First-principles data

With r2SCAN, we obtain for O7Si2V2 in P-1 a mass per unit volume of 3.79 g cm⁻³, an energy relative to competing phases of 57 meV atom⁻¹ and an E_coh of 6.30 eV atom⁻¹.
With HSE06, we obtain for Mg4SeTe3 in Pm-3m a computed bandgap of 1.07 eV.
With a learned potential, Reuss's bound at 300 K, on a structure that the potential relaxed and DFT didn't, we obtain for CoNi2O8P2 in P21 a bulk modulus in the Reuss approximation at 300 K computed with a machine-learned force field of 105.4 GPa.
Calculations on a (111)-oriented surface of awaruite (FeNi3) with PET-MAD, on structures that it relaxed and DFT didn't (remark: on (111), next to Fe and Ni) yield a H2 dissociation final-state energy EFS (adjacent fragments, ML potential energies and geometries) of -1.44 eV.
Calculations on Ti3S in I-4 with r2SCAN yield a ΔEf of -0.89 eV atom⁻¹.
With optB86b-vdW, we obtain for GeIn2Se4 in C2/m a ΔEf of -0.40 eV atom⁻¹.
With r²SCAN+rVV10, we obtain for Cd3ZnTe4 in I-42m a modulus of elasticity in shear of 16 GPa and a Young's modulus of elasticity of 42 GPa.
Calculations on La3Tl in Pm-3m with r2SCAN (remark: the magnetic order is undecided) yield a net magnetic moment μ of 0.27 μ_B/atom.
With diffusion Monte Carlo on cohesion (with LDA's fixed nodes), we obtain for Ca2NCl in R-3m an E_coh (DMC) of 4.23 eV atom⁻¹.
Calculations on HfO4V in P2/c with r2SCAN (remark: the magnetic order is undecided) yield a largest atom-resolved magnetic moment of 0.76 Bohr magnetons, a μ_0M_s of 0.00 T and a FM stabilisation energy against the most favourable competing order of -1 meV per magnetic atom.
With r²SCAN+rVV10, we obtain for MnS4Zn3 in I-42m a net magnetic moment μ of 0.00 μ_B/atom.
With r2SCAN, we obtain for Nb2Pt3 in I4/mmm a ΔEf of -0.67 eV atom⁻¹.
With r2SCAN, we obtain for Br8CoNa6 in Fm-3m a largest atom-resolved magnetic moment of 2.62 Bohr magnetons, a μ_0M_s of 0.00 T and a FM stabilisation energy against the most favourable competing order of -1 meV per magnetic atom.
Calculations on O4ScV2 in I41/amd with r²SCAN+U yield a largest atom-resolved magnetic moment of 1.85 Bohr magnetons, a μ_0M_s of 0.00 T, a magnitude of the spin polarisation P at the Fermi energy of 0.00 % and a FM stabilisation energy against the most favourable competing order of -87 meV per magnetic atom.
With r2SCAN, we obtain for Ni3P4Th2 in P-4m2 a net magnetic moment μ of 0.00 μ_B/atom.
With r2SCAN, we obtain for In2AlP3 in Imm2 a net magnetic moment μ of 0.00 μ_B/atom.
Calculations on CN2O2Y2 in P63/mmc with r2SCAN yield a net magnetic moment μ of 0.00 μ_B/atom.
With r2SCAN, we obtain for Co3Os in P-6m2 a modulus of elasticity in shear of 119 GPa and a Young's modulus of elasticity of 310 GPa.
Calculations on Cu2TiZr3 in P4mm with r2SCAN yield an atomic volume of 18.2 Å^3/atom.
With HSE06, we obtain for Ca3FeRhO6 in R-3c a computed bandgap of 2.87 eV.
Calculations on a (212)-oriented surface of In3PdSr in Pnma with r2SCAN yield an electron work function of 3.55 eV.
With r2SCAN, we obtain for H8Mg3Rb2 in R-3m an average H2 desorption energy for complete release of 1.04 eV per molecule and a maximum mass loss as H2 of 3.20 %.
With r2SCAN, we obtain for a (111)-oriented surface of Al2B2Fe3 in Cmmm a surface energy of 1.91 J m⁻².
With r2SCAN, we obtain for O7SeTe2 in Pmn21 an atomic volume of 15.7 Å^3/atom.
Calculations on Pd2ScSi2 in I4/mmm with r2SCAN yield a mass per unit volume of 6.51 g cm⁻³, an energy relative to competing phases of -4 meV atom⁻¹, an E_coh of 5.15 eV atom⁻¹ and a DOS at EF of 0.51 per eV per atom.
Calculations on SeSi2 in Imma with r²SCAN+rVV10 yield a modulus of elasticity in shear of 25 GPa and a Young's modulus of elasticity of 67 GPa.
Calculations on CoO2 in I4/m with r2SCAN yield an atomic volume of 10.3 Å^3/atom. In experiments on CoO2 (Cm), the volume is 10.12 Å³/atom (diffraction).
With DD-RSH-CAM with spin-orbit coupling, we obtain for scheelite-type BaMoO4 in I41/a a computed bandgap of 7.44 eV. As measured, it has an optical gap of 4.3 eV (scheelite, powder, solid-state synthesis at 900 C, crystallite size 154 nm, UV-Vis absorption).
Calculations on V2WMo in F-43m with r2SCAN yield a ΔEf of -0.09 eV atom⁻¹.
Calculations on Sr2MnReO6 in C2/m with r²SCAN+U yield a largest atom-resolved magnetic moment of 4.13 Bohr magnetons, a μ_0M_s of 0.36 T, a magnitude of the spin polarisation P at the Fermi energy of 100 % and a FM stabilisation energy against the most favourable competing order of 69.7 meV per magnetic atom. As measured, Sr2MnReO6 (double perovskite, P21/c) has a saturation moment per atom of 0.28 μB (4.2 K, at 5 T).
Calculations on SiZr2 in I4/mcm with r2SCAN yield a modulus of elasticity in shear of 95.2 GPa and a Young's modulus of elasticity of 230 GPa.
With AFQMC on cohesion (against r²SCAN), we obtain for BaZrN2 in P4/nmm an AFQMC correction to the cohesive energy of 0.01 eV atom⁻¹.